InGa<sub>32</sub>Al<sub>15</sub>O<sub>72</sub> (space group P3) by r2SCAN meta-GGA -> magnetic moment 0.00 μB per atom
PbHgS (space group P2<sub>1</sub>/m) by r2SCANh -> magnetic moment 0.00 μB per atom
Ca<sub>2</sub>LaIr (space group Cmcm) by r2SCAN+rVV10 -> magnetic moment 0.00 μB per atom
K<sub>3</sub>SbTe<sub>3</sub> (space group P2<sub>1</sub>3) by r2SCAN+rVV10 -> magnetic moment 0.00 μB per atom
NaCu<sub>9</sub>Si<sub>3</sub> (space group C2/m) by r2SCAN meta-GGA -> magnetic moment 0.00 μB per atom
CaLa2S4 (space group I-42d) by r2SCAN+rVV10 -> magnetic moment 0.00 μB per atom
Th<sub>5</sub>Pd<sub>2</sub> (space group C2/c) by r2SCAN meta-GGA -> magnetic moment 0.00 μB per atom
Sc4Ga2N (space group I4/mmm) by r2SCAN+rVV10 -> magnetic moment 0.00 μB per atom
Tl<sub>3</sub>WO<sub>7</sub> (space group Cmcm) by r2SCAN meta-GGA -> magnetic moment 0.00 μB per atom
Ti<sub>4</sub>MoTe<sub>4</sub> (space group I4/m) by r2SCAN meta-GGA -> magnetic moment 0.00 μB per atom
KAgCO3 (space group Ibca) by r2SCAN meta-GGA -> magnetic moment 0.00 μB per atom
YCuTe2 (space group P2/m) by r2SCAN meta-GGA -> magnetic moment 0.00 μB per atom
MnRuAs<sub>2</sub> (space group Pmn2<sub>1</sub>) by r2SCAN meta-GGA -> magnetic moment 0.79 μB per atom
RbCdGe (space group P2<sub>1</sub>/c) by r2SCAN meta-GGA -> magnetic moment 0.00 μB per atom
AgZn7Hf8F48 (space group P-1) by PBE0 (remark: the magnetic order is undecided) -> magnetic moment 0.02 μB per atom
Sc2ZnN (space group Cmcm) by r2SCAN+rVV10 -> magnetic moment 0.00 μB per atom
TcIn<sub>32</sub>As<sub>7</sub>P<sub>24</sub> (space group P1) by r2SCAN+rVV10 (remark: the magnetic order is undecided) -> magnetic moment 0.00 μB per atom
Sc<sub>17</sub>AlMo<sub>3</sub>O<sub>36</sub> (space group P1) by r2SCANh -> magnetic moment 0.00 μB per atom
Hg<sub>3</sub>Cd<sub>8</sub>RuSe<sub>12</sub> (space group P1) by r2SCAN+rVV10 -> magnetic moment 0.08 μB per atom
Hf<sub>5</sub>NiSb<sub>3</sub> (space group P6<sub>3</sub>/mcm) by r2SCAN+rVV10 -> magnetic moment 0.00 μB per atom
ordered Tl<sub>2</sub>Te<sub>0.5</sub>Se<sub>2.5</sub> (space group I4/m) by r2SCAN+rVV10 -> magnetic moment 0.00 μB per atom
NaGdGeO<sub>4</sub> (space group Pnma) by r2SCAN meta-GGA (remark: the magnetic order is undecided) -> magnetic moment 0.00 μB per atom; vs measured: saturation moment per atom = 1.01 μB (polycrystal, in a saturating field, 0.4 K, saturation magnetisation in fields up to 7 T)
Fe<sub>7</sub>Ga (space group I4/mmm) by r2SCAN meta-GGA -> magnetic moment 2.23 μB per atom
ScInS3 (space group Cmc21) by rev-vdW-DF2 -> magnetic moment 0.00 μB per atom